tetragonal double perovskite strontium zinc tungstate
functional: r²SCAN+D3(BJ)-ATM
volume: 12.4 Å³/atom
experimental value: Sr2ZnWO6 (Fm-3m): volume 12.59 Å³/atom (diffraction)

Ti₂MoCr₃ in P4/mmm, #123
functional: HSE06 hybrid DFT
remark: doubtful: a missing or small moment may come from starting with too little spin, or none
density of states within about 0.4 eV of the Fermi level: 1.039 states/eV per atom